When SnS2 [Pnnm] is calculated with r2SCAN50, the theoretical bandgap is 2.21 eV. Experimentally, SnS2 (CdI2 type, P-3m1) has a band gap of 2.22 eV (single crystal, 300 K, indirect, allowed transitions, optical absorption).

When SrAl2C2 [P-3m1] (+1% equibiaxial strain in (0001)) is calculated with M06, the theoretical bandgap is 1.94 eV.

We ran hybrid DFT (HSE06) on MgAl2SeSTe2 [P1] and found that its theoretical bandgap is 2.68 eV.

When BiSF [P3m1] is calculated with DD-r2SCANH+SOC, the theoretical bandgap is 1.79 eV.

When AgCd2AlTe4 [I-42m] ((001) in-plane biaxial strain of +3%, no out-of-plane cell relaxation) is calculated with TM, the theoretical bandgap is 1.01 eV.

We ran hybrid DFT (HSE06) on SrMg2P2 [P-3m1] (+1.6% uniaxial strain along [0001]) and found that its theoretical bandgap is 2.14 eV.

We ran SOGGA on delafossite AgInO2 [R-3m] (+2% axial strain along [11-20] at fixed cross-section) and found that its theoretical bandgap is 0.18 eV. As measured, unstrained AgInO2 (3-layer polytype, R-3m) has a band gap of 2.1 eV (powder, diffuse reflectance).

We ran r2SCAN+D4 on Ba2Lu2O5 [P4/mmm] (+1.5% biaxial strain in the (001) plane) and found that its theoretical bandgap is 2.40 eV.

We ran DFT (PBEsol) on LaAuO2 [R-3m] and found that its theoretical bandgap is 2.42 eV.

We ran LDA (VWN) on Rh3P3I4Cl2 [Cm] and found that its theoretical bandgap is 0.22 eV.

When ordered Cd0.75Mg0.25Se0.25Te0.75 [Pmm2] is calculated with hybrid DFT (HSE06), the theoretical bandgap is 1.78 eV.

We ran DFT (r2SCAN) on Sr2Ni3AuZn4 [Amm2] and found that its theoretical bandgap is 0.00 eV.

When Ti2Mo2S5Te3 [P3m1] is calculated with HSE06+D3(BJ), the theoretical bandgap is 0.00 eV.

We ran r2SCAN+rVV10 on ordered FrAuSe0.25S0.75 [Imm2] and found that its theoretical bandgap is 1.98 eV.

We ran DFT (LDA) on CoMo3 [Immm] (uniaxial strain ∥ [001]: +0.5%) and found that its theoretical bandgap is 0.00 eV.

When Ga2Al2P3Sb [R3m] is calculated with DFT (r2SCAN), the theoretical bandgap is 0.43 eV.

When Au4H4SeS3 [Cm] is calculated with GW (G₀W₀@PBEsol) (remark: doubtful: the step to a band edge, which was taken from another method's bands, may not hold here), the theoretical bandgap is 2.69 eV.

When ZrTi3C4 [I4/mmm] is calculated with r2SCAN+D3(BJ)-ATM, the theoretical bandgap is 0.00 eV.

When AgCuIn2S2Te2 [C2] is calculated with DFT (r2SCAN), the theoretical bandgap is 0.34 eV.

When Al4Sb3As [P-43m] is calculated with LC-ωPBE (remark: doubtful: the k-points may have missed a band edge, or a crossing of bands), the theoretical bandgap is 5.59 eV.

When BaSr2NbSn2O9 [P3m1] is calculated with hybrid DFT (HSE06) (remark: doubtful: a missing or small moment may come from starting with too little spin, or none), the theoretical bandgap is 0.00 eV.

When CsHgF [P4/nmm] is calculated with LMBJ, the theoretical bandgap is 1.10 eV.

When B4P3N [Imm2] (+3% equibiaxial strain in (010)) is calculated with rVV10, the theoretical bandgap is 0.43 eV.

We ran SOGGA11-X on CdAlAsS [R3m] (lattice fixed to that of CdGaAsS) and found that its theoretical bandgap is 3.83 eV.